When CaTa₂Sb₂O₁₁ (space group Cm) is calculated with r2SCAN, the formation energy from the elements is -2.37 eV per atom.
When Cd₇HgS₇Se (space group R3m) (+2% [0001] uniaxial strain) is calculated with r2SCAN, the mean atomic volume is 26.1 Å³ per atom.
When CsKNaP (space group P3̄m1) is calculated with r2SCAN, the mean atomic volume is 35.0 Å³ per atom.
When Zn₃SnSe₂Te₂ (space group R3m) is calculated with r2SCAN, the formation energy from the elements is -0.34 eV per atom.
When Mn₅Fe₄Rh (space group P4/mmm) is calculated with PET-OMat-S (machine-learned potential) (remark: without LO-TO splitting), the maximum zone-center phonon frequency (no LO-TO splitting) is 277 cm-1.
We ran r2SCAN on TiAl3-type TaPd₃ (+1.6% [100] uniaxial strain) and found that its unit-cell parameter c is 7.985 Å, its crystallographic density D_x is 13.57 g/cc, its mean nearest-neighbour distance is 2.769 Å, its d_min(Ta–first shell) is 2.769 Å, its maximum first-shell Ta–neighbour separation r_max is 2.819 Å and its average strain perpendicular to the loading direction is -0.604 %. When unstrained TaPd3 (D022, I4/mmm) is measured, a = 3.88, c = 7.978 Å.
When InGaB₂P₄ (space group P1) is calculated with PET-OMat-S (machine-learned potential), the formation energy from the elements is -0.05 eV per atom.
We ran PET-OMat-S (machine-learned potential) on CaScAl₆ (space group P4/mmm) and found that its formation energy from the elements is -0.29 eV per atom.
We ran PBEsol on DyCuOSe (space group P4/nmm) and found that its net spin moment is 1.25 Bohr magnetons per atom.
When Cs₂YScTe₄ (space group P3̄m1) is calculated with r2SCAN, the θ_D^el is 185.2 K.
When AuAgBr₅ (space group C2/m) (-1.6% equibiaxial strain in (100)) is calculated with HSE06+D3(BJ), the calculated VBM–CBM gap is 0.00 eV.
When LiGeP (space group R3m) is calculated with PET-OMat-S (machine-learned potential), the formation energy from the elements is -0.35 eV per atom.
We ran HSE06 on ordered Sn₀.₂Si₀.₈ (space group I4₁/amd) and found that its mean atomic volume is 22.7 Å³ per atom.
When Rb₂CaSe₂O₈ (space group R3̄m) is calculated with r2SCAN, the CBM effective mass is 0.52 m_e.
We ran PBEsol on InAlPAs (space group P3m1) and found that its CBM effective mass is 0.09 m_e.
When Ce₂Ir₃PdSi₄ (space group P4̄m2) is calculated with HSE12, the density of electronic states g(E) within roughly 0.2 eV on either side of the Fermi level is 0.395 states/eV per atom, the spin polarization around the Fermi energy is -8.26 % and the largest atomic spin magnetic moment is 0.962 Bohr magnetons.
When TiRh2Al5 (space group Cm) is calculated with HSE03+SOC, the density of electronic states g(E) within roughly 0.2 eV on either side of the Fermi level is 0.406 states/eV per atom.
When Sc2Cu2Al (space group P4/mbm) is calculated with r2SCAN (remark: doubtful: the k-mesh, or the interpolation on it, may be too coarse), the density of electronic states g(E) within roughly 0.2 eV on either side of the Fermi level is 0.694 states/eV per atom.
We ran r2SCAN+D3(BJ) on MnO₃Cl (space group Cmc2₁) (at a pressure of 6 GPa) and found that its mean atomic volume is 13.5 Å³ per atom.
We ran r2SCAN on calcium ferrite-type CaAl₂O₄ (-1.5% equibiaxial strain in (001)) and found that its mean atomic volume is 9.2 Å³ per atom. Measurements on unstrained CaAl2O4 (P21/c) find a volume of 12.73 Å³/atom (diffraction).
When ZrPt₂Ni (space group I4/mmm) is calculated with rev-vdW-DF2, the formation energy from the elements is -0.86 eV per atom.
When Cu₂Ga₃Sn (space group Cmmm) is calculated with HSE06, the mean atomic volume is 17.2 Å³ per atom.
We ran r2SCAN on Fe3Pt2Pd3 (space group P-4m2) and found that its density of electronic states g(E) within roughly 0.2 eV on either side of the Fermi level is 0.675 states/eV per atom, its spin polarization around the Fermi energy is -55.08 % and its largest atomic spin magnetic moment is 3.278 Bohr magnetons.
We ran r2SCAN+D3(BJ) on C₃₂H₂₂Br₂O₂ (space group P1̄) (at a pressure of 2 GPa) and found that its crystallographic density D_x is 1.903 g/cc, its mean nearest-neighbour distance is 1.178 Å, its d_min(O–first shell) is 1.207 Å, its maximum first-shell O–neighbour separation r_max is 1.207 Å and its relative change in volume ΔV/V_0 is -11.36 %.
When CdHgSSe (space group P3m1) is calculated with PBEsol+D3(BJ) (remark: doubtful: the gap is so narrow that the bands may be crossed or inverted), the calculated VBM–CBM gap is 0.02 eV.
When Ca₃Sc₃Sn₂TaO₁₄ (space group P321) is calculated with PBEsol, the calculated VBM–CBM gap is 2.91 eV.
When Cd₄HgS₄Te (space group Imm2) is calculated with WC, the mean atomic volume is 26.8 Å³ per atom.
When FeCo₂Zn₃ (space group Cmmm) is calculated with PET-OMat-S (machine-learned potential), the Voigt–Reuss–Hill shear modulus is 40.94 GPa, the VRH Young's modulus is 111.4 GPa, the polycrystalline Poisson's ratio ν (Hill average) is 0.361, the v_L (polycrystal) is 4.770 km s⁻¹, the speed of sound (shear waves, polycrystal) is 2.227 km s⁻¹ and the θ_D^el is 322.5 K.
We ran r2SCAN+SOC on AuCu3-type YTl₃ (space group Pm3̄m) (with the lattice vectors of UTl₃) and found that its density of electronic states g(E) within roughly 0.4 eV on either side of the Fermi level is 0.478 states/eV per atom.
We ran LDA on InPS (space group C2/m) (remark: doubtful: it includes the strain energy of another functional's geometry) and found that its formation energy from the elements is -0.27 eV per atom.
We ran PBEsol on HfWO5 (space group C2/m) and found that its hole effective mass (harmonic mean over directions) is 2.210 m_e.
We ran TM on HgTa₂O₆ (space group P4₂/mnm) (+1.5% equibiaxial strain in (001)) and found that its strain energy is 3.772 meV atom⁻¹ and its mean in-plane normal stress in the tension-positive convention is 3.370 GPa.